Simulation summary

| Crystal | Space group | Theory | Remark | Formation energy [eV per atom] | observed |
|---|---|---|---|---|---|
| SiGe7 | #38 | rev-vdW-DF2 | - | 0.02 | - |
| LaYAl2O6 | R32 | SevenNet-l3i5 (machine-learned potential) | - | -3.29 | - |
| Y2O3 | R-3c | r2SCAN | - | -3.89 | Y2O3 (Ia-3): formation enthalpy -1908.5 kJ/mol |
| RbCaBr3 | Pm-3m | LDA | - | -2.28 | - |
| periclase (MgO) | - | LDA | doubtful: it includes the strain energy of another functional's geometry | -3.06 | formation enthalpy -601.7 kJ/mol (298 K, Kubaschewski thermochemical tables) |
| MnCo3 | #187 | MACE-MPA-0 (machine-learned potential) | - | 0.04 | - |
| ZrMoCN | #160 | revPBE | doubtful: it includes the strain energy of another functional's geometry | -0.76 | - |
| Zn3Bi2S2Cl8 | C2/m | PBE+D3(BJ) | - | -0.97 | - |
| NaLaS2 | #166 | PBE+D3 | doubtful: it includes the strain energy of another functional's geometry | -1.98 | - |
| HfSi5N8 | #6 | PET-MAD-S 1.6 (machine-learned potential) | - | -1.26 | - |
| Ga6P4SbAs | #8 | rVV10 | doubtful: it includes the strain energy of another functional's geometry | -0.30 | - |
| Co8GeSi7 | #6 | PBE | - | -0.48 | - |
| Y2ScInN4 | #12 | LDA | doubtful: it includes the strain energy of another functional's geometry | -1.57 | - |
| Li4Au2GaPb | #160 | PW91 | doubtful: it includes the strain energy of another functional's geometry | -0.48 | - |
| InGaAl2N4 | #111 | MACE-MPA-0+D3(BJ) (machine-learned potential) | - | -0.89 | - |
| SnSi5C6 | P3m1 | PBE | - | 0.00 | - |
| ScAl4GaN6 | P3m1 | LDA | - | -1.57 | - |
| ScTaO4 | #109 | r2SCAN | - | -3.48 | - |
| MnCoPtNi | Pmmm | optB88-vdW | doubtful: it includes the strain energy of another functional's geometry | -0.13 | - |
| Ti2Mo2CN | #65 | rSCAN | doubtful: it includes the strain energy of another functional's geometry | -0.76 | - |
| CaTiN2 | #187 | SevenNet-l3i5 (machine-learned potential) | - | -0.89 | - |
| Rb2KMnO3 | C2/m | PBE+U | - | -1.66 | - |
| CaGdCuO4 | #107 | MACE-MPA-0 (machine-learned potential) | - | -2.35 | - |
| Co5Pt3Ni2 | #123 | PET-OMat-S (machine-learned potential) | - | -0.02 | - |